- SrNb15N20 [Cm]: r2SCAN volume 12 Å³ per atom
- CaCuF4 [I4/mcm]: r2SCAN+U+rVV10 volume 12 Å³ per atom [lab value: volume 12.43 Å³/atom (diffraction)]
- Cd4Zn11TiSe16 [I-42m]: r2SCAN volume 24 Å³ per atom
- BaKO4P [Pnma, orthorhombic]: r2SCAN+rVV10 volume 15 Å³ per atom [lab value: volume 15.55 Å³/atom (diffraction)]
- HTi8 [P-3m1, trigonal]: r2SCAN volume 16 Å³ per atom
- elpasolite Cs2NaYF6 [Fm-3m]: r2SCAN volume 18 Å³ per atom
- Dy2S4Zn [Pnma, orthorhombic]: r2SCAN+rVV10 volume 24 Å³ per atom
- AlB2-type ScZn2: r2SCAN volume 17 Å³ per atom
- Gd8Lu7ScO24 [P-1]: r2SCAN volume 14 Å³ per atom
- Ba4Nb6O19 [I23, cubic]: r2SCAN+rVV10 volume 15 Å³ per atom
- C32Ni7O32Sr [R3, rhombohedral]: r2SCAN+rVV10 volume 16 Å³ per atom
- As2BaO6 [C2/c, monoclinic]: r2SCAN volume 14 Å³ per atom
- GeNaSbTe3 [P3m1, trigonal]: r2SCAN+rVV10 volume 30 Å³ per atom
- Ag2CdLu [Fm-3m, cubic]: r2SCAN volume 20 Å³ per atom
- CaY3 [P63/mmc, hexagonal]: r2SCAN volume 35 Å³ per atom
- Cu16Ge7S32SiZn8 [P-42m, tetragonal]: r2SCANh volume 18 Å³ per atom
- Mo3Nb8O32Ru [P1, triclinic]: r2SCAN volume 14 Å³ per atom
- TcBe3 [P4/mmm], no spin: r2SCAN volume 10 Å³ per atom
- BiGaO3 [R3m]: r2SCAN volume 12 Å³ per atom
- CdCu2GeSTe3 [Cm, monoclinic]: HSE06 volume 26 Å³ per atom
- Ba2CoMoO6 [Fm-3m, cubic]: r2SCAN volume 13 Å³ per atom [lab value: volume 13.22 Å³/atom (diffraction)]
- In2N2Ti3Zr [P3m1, trigonal]: r2SCAN volume 15 Å³ per atom
- ErFeO3 [Pnma, orthorhombic]: r2SCAN volume 11 Å³ per atom [lab value: volume 11.15 Å³/atom (diffraction)]
- GeO2Sr [Pmmn, orthorhombic]: r2SCAN+rVV10 volume 19 Å³ per atom